DFT results

AlCa2Si (Amm2, orthorhombic) by GGA-PBEsol → Poisson's ratio (Hill average) 0.209, longitudinal speed of sound in a polycrystal 6.414 km/s, transverse speed of sound in a polycrystal 3.889 km/s, elastic Debye temperature 436.2 K
TaAs (I41md, tetragonal), at a pressure of 12 GPa by LDA → volume 15.7 Å³/atom
delafossite InAgO2, +0.8% (11-20) biaxial strain by GGA-PBEsol → volume 14.8 Å³/atom; vs experiment: unstrained InAgO2 (R-3m): volume = 14.63 Å³/atom (diffraction)
PtCd2In (P4/mmm) by mBEEF → density of states within about 0.2 eV of the Fermi level 0.286 states/eV per atom, mean Fermi velocity 11.64 10⁵ m/s
TaLaN2O (Pmc21, orthorhombic) by evGW@r2SCAN → calculated smallest direct gap 2.643 eV; vs experiment: TaLaN2O (alloy, Imma): band gap = 2.0 eV (optical measurement)
ordered Rb0.5Cs0.5O3 (Cmmm, orthorhombic) by HSE06 → volume 20.7 Å³/atom
Ba2ZrPdO6 (Fm-3m) by MACE-MPA-0+D3(BJ) (machine-learned potential) → volume 14.1 Å³/atom
ordered Si0.5Ge0.5 (Iba2, orthorhombic) by GFN1-xTB (tight binding) → volume 21.3 Å³/atom
Zn3SeTe2 (P3m1, trigonal) by Stillinger-Weber (force field) → elastic constant C44 25.23 GPa, Poisson's ratio (Hill average) 0.321, longitudinal speed of sound in a polycrystal 4.396 km/s, transverse speed of sound in a polycrystal 2.258 km/s, elastic Debye temperature 252.6 K
HfCs2Cl4Br2 (C2/m, monoclinic) by GGA-PBEsol → lowest optical phonon at the zone centre (negative if imaginary) 33.14 cm⁻¹, mean electronic relative permittivity 3.253, long-wavelength refractive index (mean over directions) 1.804
In2Cu2Co (P3m1, trigonal), at a pressure of 16 GPa by r2SCAN+rVV10 → density of states within about 0.2 eV of the Fermi level 0.489 states/eV per atom, spin polarisation near the Fermi level -45.07 %, largest spin moment on one atom 1.333 μB
Zn2BeSTe2 (P63mc, hexagonal), +1.5% (11-20) biaxial strain by GGA-PBEsol → energy relative to the unstrained cell 3.926 meV/atom, mean in-plane stress, positive in tension 1.806 GPa
MgCaSi2P4 (I-4, tetragonal) by GGA-PBEsol (remark: doubtful) → mean electron effective mass 0.29 m_e
anti-CdI2-type Ti2O (P-3m1) by BEEF-vdW → volume 12.4 Å³/atom
ordered Ga2Se2.5S0.5 (Cm, monoclinic) by rVV10 (remark: doubtful: the gap is so narrow that the bands may be inverted) → mean electron effective mass 0.06 m_e
RhMo2Ti3 (P4/mmm, tetragonal) by GGA-PBEsol → density of states within about 0.2 eV of the Fermi level 0.989 states/eV per atom
foordite Nb2SnO6, -4.5% (001) biaxial strain by CHGNet 0.3.0 (machine-learned potential) → volume 13.2 Å³/atom; vs experiment: unstrained Nb2SnO6 (C2/c): volume = 12.87 Å³/atom (diffraction)
HfTi2SiC4 (P3m1) by r²SCAN → lowest optical phonon at the zone centre (negative if imaginary) 76.10 cm⁻¹
Y3MgC (Pm-3m, cubic), fixed MgY3O cell by r²SCAN → density of states within about 0.2 eV of the Fermi level 1.224 states/eV per atom
Sc3Na2CsSe6 (Cm, monoclinic) by r²SCAN → volume 26.1 Å³/atom
Al2Na2STeSe2 (C2, monoclinic) by vdW-DF-cx → hole mass (harmonic mean over directions) 1.462 m_e
Mg4CdS4Se (I-4m2, tetragonal), -4.5% (110) biaxial strain by r²SCAN → lowest optical phonon at the zone centre (negative if imaginary) 51.05 cm⁻¹, mean electronic relative permittivity 4.211, long-wavelength refractive index (mean over directions) 2.052
Ba2LaRuO6 (R-3), -1.5% biaxial strain in the (0001) plane by GGA-PBEsol (remark: not the ground state) → volume 15.2 Å³/atom; vs experiment: unstrained Ba2LaRuO6 (P-1): volume = 15.59 Å³/atom (diffraction)
ZnAg2O4 (I41/a, tetragonal) by r²SCAN → volume 11.6 Å³/atom